First-principles data

MgZnO2 (R-3m), -2.25% uniaxial strain along [0001], other dimensions held / GGA-PBEsol / lowest zone-center optical phonon frequency (negative if imaginary) 179.0 cm-1 / average high-frequency dielectric constant 3.984
Mo4Se5Te3 (Cm) / PBE+D3(BJ) / average volume per atom 21.5 Å3/atom
Cu (copper) / GGA-PBEsol / average volume per atom 11.3 Å3/atom; vs lab value: volume 11.60 Å³/atom (diffraction)
HfZrO4 (hafnium zirconate) (Pc), under uniaxial strain of -0.5% in the [001] direction / GGA-PBE / largest Hf–ligand distance in the first coordination shell 2.258 Å / mean lateral strain ε_lat 0.111 %
wurtzite copper monoiodide / GFN1-xTB (tight binding) / lowest zone-center optical phonon frequency (negative if imaginary) 44.45 cm-1
Ti4WC5 (R-3m), -1% uniaxial strain along [0001] / GGA-PBEsol / cell parameter a 3.044 Å / unit-cell parameter c 37.00 Å / density ρ 7.304 g/cc / mean NN distance 2.141 Å / shortest center-to-vertex distance in the Ti coordination polyhedron 2.133 Å / largest Ti–ligand distance in the first coordination shell 2.157 Å
zincblende zinc monosulfide, +1% biaxial strain in (111), no Poisson relaxation / HSE06@PBE / calculated band gap 3.27 eV; vs lab value: unstrained ZnS (zincblende, F-43m): band gap 3.7 eV (300 K)
CrNbAs2Cl2 (P-6m2) / r²SCAN / near-Fermi-level density of states (DOS, window half-width ≈ 0.4 eV) 0.293 states/eV per atom
Mg10ZnPb (P-62m) / PET-OMat-S (machine-learned potential) (remark: without LO-TO splitting) / highest optical phonon frequency at Γ 249 cm-1
WNbCo6 (P-6m2) / PET-OMat-S (machine-learned potential) / K0 238 GPa
SnGe2SiO8 (C2/m), -3% biaxial strain parallel to (001) / r2SCAN+D3(BJ) / hole eff. mass (directional harmonic avg.) 1.549 m_0
Sn7C3Ge4 (R3m) / vdW-DF-C09 / average volume per atom 23.6 Å3/atom
beta-zirconium / GGA-PBE / near-Fermi-level density of states (DOS, window half-width ≈ 0.2 eV) 1.643 states/eV per atom
In2PI (P3m1), at 6 gigapascals / LDA / near-Fermi-level density of states (DOS, window half-width ≈ 0.4 eV) 0.250 states/eV per atom
InN (indium mononitride) / GFN1-xTB (tight binding) / c44 22.86 GPa / Poisson's ratio (Hill) 0.335 / empirically estimated Vickers hardness 4.312 GPa / longitudinal sound velocity vl (polycrystalline) 4.325 km/s / vt (polycrystal) 2.156 km/s / Debye temperature from elastic constants 277.9 K; vs lab value: Vickers hardness 11.2 GPa, Debye temperature 660 K (wurtzite, calorimetric, calorimetry); InN (P63mc): C44 55 GPa (film, grazing-incidence inelastic x-ray scattering)
Ca3ZrHf2O9 (P4/mmm) / HSE / calculated band gap 5.10 eV